DFT results

Calculations on Zn₃Al (space group C2/m) (-2% biaxial strain in the (010) plane) with HISS (remark: without LO-TO splitting) yield a highest-frequency Γ mode without LO–TO splitting of 305 cm^-1.
With TM, we obtain for Sr₂Fe₂OS₂F₂ (space group I4/mmm) (remark: doubtful: it includes the strain energy of another functional's geometry) a ΔEf of -2.18 eV atom⁻¹.
Calculations on tungsten hemicarbide (space group R3̄m) with HSE06 hybrid DFT (remark: without LO-TO splitting) yield a highest-frequency Γ mode without LO–TO splitting of 712 cm^-1.
Calculations on Ba₂LaSbO₆ (space group C2/m) with DFT (PBEsol) (remark: doubtful) yield a directionally averaged hole effective mass (harmonic mean) of 8.459 mₑ.
Calculations on ZrCuIn (space group F-43m) with SCAN (remark: doubtful: the gap is so narrow that the bands may be crossed or inverted) yield a theoretical band-gap energy of 0.02 eV.
With DFT (PBEsol), we obtain for Ti₃TaO (space group Pm3̄m) an electronic DOS in a window of about ±0.2 eV centered on the Fermi energy of 0.802 states/eV per atom, a shear modulus (VRH average) of 70.21 GPa, an isotropic Young's modulus in the Voigt–Reuss–Hill (VRH) scheme of 186.8 GPa, an elastic stiffness constant C11 of 239.0 GPa, an elastic stiffness constant C12 of 155.6 GPa and an elastic stiffness constant C44 of 99.53 GPa.
Calculations on GaBNP (space group P3m1) (-3.6% biaxial strain in the (0001) plane) with LAK yield a V/N of 11.3 Å³/atom.
With DFT (PBEsol), we obtain for AgZn2BO4 (space group I-42m) an electron effective mass m* of 0.28 mₑ.
Calculations on Pd₂Cu₂InSn (space group I4mm) with HSE06 hybrid DFT yield a lowest Γ-point phonon frequency excluding acoustic modes (imaginary reported as negative) of 66.87 cm^-1.
Calculations on Ga₂MoWO₈F₂ (space group P4̄m2) with DFT (PBEsol) yield an aggregate shear-wave velocity VS of 2.981 km/s and a Debye characteristic temperature from elastic data of 420.1 K.
Calculations on ThCr2Si2-type SrCo₂Si₂ with DFT (PBEsol) yield a V/N of 15.9 Å³/atom.
With r2SCAN meta-GGA, we obtain for Sc₂Co₃Pt (space group R3̄m) a V/N of 14.7 Å³/atom.
Calculations on rhombohedral perovskite lanthanum gallium oxide with DFT-LDA yield a V/N of 11.4 Å³/atom. As measured, it has a volume of 11.91 Å³/atom (diffraction).
With HSE06 hybrid DFT, we obtain for HfPtNiZn (space group F4̄3m) a theoretical band-gap energy of 0.00 eV.
Calculations on K₂Tl₃InBr₆ (space group C2) (+0.5% biaxial strain in the (001) plane) with PET-OMAD-S (machine-learned potential) yield a V/N of 35.2 Å³/atom.
With optB86b-vdW, we obtain for LaY₄Cd (space group P4/mmm) a theoretical band-gap energy of 0.00 eV.
Calculations on Ti4RuAlN2 (space group P-6m2) with PET-MAD-S 1.6 (machine-learned potential) (remark: without LO-TO splitting) yield a highest-frequency Γ mode without LO–TO splitting of 560 cm^-1.
Calculations on RuNi₂Cu (space group P6̄m2) (+0.5% biaxial strain in the (11-20) plane) with HSE06 hybrid DFT yield a V/N of 11.8 Å³/atom.
Calculations on Si2CN4 (space group Aea2) (+1.5% shear strain between [001] and [100]) with r2SCAN+D3(BJ)-ATM yield a theoretical lowest direct band-gap energy E_dir of 4.960 eV.
Calculations on columbite-type tin(IV) oxide (+1.6% biaxial strain in the (001) plane) with rigid-ion Morse (force field) yield a V/N of 12.1 Å³/atom. As measured, unstrained SnO2 (P42/mnm) has a volume of 11.91 Å³/atom (diffraction).
With MACE-MPA-0 (machine-learned potential), we obtain for WGa₂ (space group Cmcm) (on the lattice of WAl2) (remark: without LO-TO splitting) a highest-frequency Γ mode without LO–TO splitting of 246 cm^-1.
Calculations on Ni₂Ir (space group P6̄m2) with HSE06 hybrid DFT yield an electronic DOS in a window of about ±0.2 eV centered on the Fermi energy of 0.345 states/eV per atom, a spin polarization P close to the Fermi level of -18.61 % and a largest atomic spin magnetic moment of 1.208 Bohr magnetons.
Calculations on HfPtSi (space group F-43m) (at 10 GPa) with HSE06 hybrid DFT yield a theoretical lowest direct band-gap energy E_dir of 2.791 eV.
With r2SCAN meta-GGA, we obtain for MgCdHg₃S₅ (space group R3m) a ΔEf of -0.63 eV atom⁻¹.
With HSE06 hybrid DFT, we obtain for calcium tetrafluoroberyllate (space group I4₁/a) (+5.4% shear strain between [110] and [001]) a theoretical lowest direct band-gap energy E_dir of 10.35 eV, a strain energy of 4.192 meV atom⁻¹ and a shear stress of 2.255 GPa.
Calculations on NbMo₃ (space group Immm) with PET-OMAD-S (machine-learned potential) yield a V/N of 15.8 Å³/atom.
With r2SCAN+rVV10, we obtain for Cr3Si-type Mo₃Al a ΔEf of -0.25 eV atom⁻¹.
Calculations on Sc₃Au₂Rh (space group P4/mmm) with DFT (PBEsol) yield a V/N of 18.0 Å³/atom.
Calculations on Sc₆SnSiO₂ (space group Fm3̄m) with HSE12s yield an electronic DOS in a window of about ±0.4 eV centered on the Fermi energy of 0.793 states/eV per atom, a max. Γ phonon freq. (computed cell) of 476.0 cm^-1 and an energy relative to the composition-weighted average of Sc₃SnO and Sc₃SiO in their Pm3̄m forms of 13.14 meV atom⁻¹.
Calculations on MgPt₃In₂ (space group P3̄m1) with MACE-MPA-0 (machine-learned potential) yield a V/N of 17.5 Å³/atom.
Calculations on NaBiTe2 (space group R-3m) with HSE06 hybrid DFT (remark: without LO-TO splitting) yield a highest-frequency Γ mode without LO–TO splitting of 144 cm^-1.
With TM, we obtain for CsLiCdSe₂ (space group I4̄m2) a V/N of 27.6 Å³/atom.